W by DFT-r2SCAN -> volume 16 Å³ per atom [experiment: volume 15.85 Å³/atom (298 K, diffraction)]
AuCu2Sn3 (Cm), +0.75% biaxial strain in the (001) plane by DFT-r2SCAN -> volume 20 Å³ per atom
vacancy-ordered double perovskite Cs₂PbCl₆, pressurized to 6 GPa by PET-OMat-S (machine-learned potential) -> volume 27 Å³ per atom [experiment: Cs2PbCl6 (Fm-3m) at ambient pressure: volume 31.38 Å³/atom (diffraction)]
Pd₃Cd₃As₂ (palladium cadmium arsenide) (Pm) by DFT-PBEsol -> volume 18 Å³ per atom